crystal	space group	case	experimental value	functional	volume [A^3/atom]
Ge3Si	Cm, No. 8	(001)-plane biaxial strain: +3%	-	Tersoff (force field)	22.9
CdHgSSe	P3m1	-	-	PET-OMAD-S (machine-learned potential)	26.7
Ga4Ta2ScYAs4	C222, No. 21	-	-	DFT-PBEsol	17.2
HfAl4MgN6	Cm, No. 8	-	-	PET-OMAD-S (machine-learned potential)	11.4
Al2TaNbO8	Cm	-1.2% biaxial strain in the (010) plane	-	SevenNet-l3i5 (machine-learned potential)	12.0
Co6MoNb	P-6m2, No. 187	-2.25% uniaxial strain parallel to [0001]	-	DFT-PBE	11.6
Sn2NiAu	P-6m2, No. 187	(0001)-plane biaxial strain: -3.6%	-	SCAN	18.5
VTiGe2Si2	F222, No. 22	-	-	PET-OMAD-S (machine-learned potential)	14.0
TiAs	Fm-3m, No. 225	(001)-plane biaxial strain: -1.5%	-	WC	16.4
Co6LiP4	P-6m2, No. 187	(11-20)-plane biaxial strain: -2%	-	PET-OMAD-S (machine-learned potential)	10.6
rock-salt LaP	Fm-3m	-	volume = 27.18 Å³/atom (diffraction)	DFT-PBE	27.7
InB3Sb4	P-43m	-	-	vdW-DF-cx	22.3